Calculated properties

A (110) slab of aluminum nitride (F-43m) (9.3 Å film) was studied in r²SCAN, where its conduction band minimum below the vacuum level equals 2.8 eV. When AlN (P63mc) is measured, the electron affinity is 1.9 eV.
A sheet of Pb4SO3 was studied in HSEsol, where its conduction band minimum below the vacuum level equals 2.4 eV.
Within HSE06@PBE, a (110) slab of B1 strontium sulfide (12.7 Å film) is found to have a conduction band minimum below the vacuum level of 1.7 eV.
Within r²SCAN, a (11-20) slab of GaInAs2 (P3m1) (4.1 Å film) is found to have a conduction band minimum below the vacuum level of 3.6 eV.
Within PBE, a sheet of tetradymite-type Bi2Se2Te (2 layers) is found to have a conduction band minimum below the vacuum level of 4.8 eV.
Within LDA, a sheet of magnesium aluminum hydride (P-3m1) (2 layers) is found to have a conduction band minimum below the vacuum level of 3.5 eV.
A (110) slab of TlCsClBr (P4mm) (10.3 Å film) was studied in PBE, where its conduction band minimum below the vacuum level equals 2.1 eV.
A sheet of 3R-MoSSe (R3m) (2 layers) was studied in r2SCAN+D3(BJ) (remark: doubtful), where its conduction band minimum below the vacuum level equals 3.8 eV.
A (110) slab of TlAs (F-43m) (11.2 Å film) was studied in r²SCAN, where its conduction band minimum below the vacuum level equals 4.7 eV.
Within B3LYP+D4, a (10-10) slab of 2H delafossite copper gallium oxide (10.2 Å film) is found to have a conduction band minimum below the vacuum level of 3.3 eV.
Within HSE06@PBE, a (11-20) slab of Zn2SeTe (R3m) (6.2 Å film) is found to have a conduction band minimum below the vacuum level of 3.5 eV.
The (11-20) surface of Mg3SSeTe (P3m1) (4.3 Å film) was studied in r²SCAN, where its conduction band minimum below the vacuum level equals 2.9 eV.
A sheet of WMoTe4 (C2/m) (1 layer) was studied in LDA, where its conduction band minimum below the vacuum level equals 4.0 eV.
Within LDA, a (100) slab of In2ScN3 (Cmc21) (16.0 Å film) is found to have a conduction band minimum below the vacuum level of 4.6 eV.
Within PBEsol, a (100) slab of AlInP2 (Pmn21) (4.0 Å film) is found to have a conduction band minimum below the vacuum level of 3.8 eV.
A (0001) slab of rh-indium(III) oxide (9.8 Å film) was studied in PBE, where its conduction band minimum below the vacuum level equals 5.1 eV. In the lab, In2O3 (Ia-3) shows an electron affinity of 4.5 eV.
A sheet of boron nitride was studied in PBE+D3, where its conduction band minimum below the vacuum level equals 1.4 eV.
A (110) slab of tin disulfide (I-42d) (9.5 Å film) was studied in LDA, where its conduction band minimum below the vacuum level equals 5.1 eV. In experiments on SnS2 (P-3m1), the electron affinity is 4.16 eV (single crystal, 300 K, slight surface contamination, possible band bending, XPS and IPES).
Within LAK, the (010) surface of demicheleite-(I) (BiSI) (Pnma) (8.4 Å film) is found to have a conduction band minimum below the vacuum level of 3.8 eV. When BiSI (Pnma) is measured, the electron affinity is 4.3 eV (film, nanostructure, UPS ionisation energy minus optical gap).
Within LDA, a sheet of palladium selenite (P21/m) (2 layers) is found to have a conduction band minimum below the vacuum level of 4.5 eV.
A (001) slab of hafnium titanate (C2/m) (21.6 Å film) was studied in PBEsol, where its conduction band minimum below the vacuum level equals 3.6 eV.
A sheet of PtSnSSe3 was studied in PBEsol (remark: doubtful), where its conduction band minimum below the vacuum level equals 4.8 eV.
A sheet of ZrHf3Se8 (C2/m) (2 layers) was studied in PBE0@PBE, where its conduction band minimum below the vacuum level equals 4.4 eV.
Within HSE06, a (11-20) slab of ZnK4P2 (R-3m) (11.3 Å film) is found to have a conduction band minimum below the vacuum level of 1.9 eV.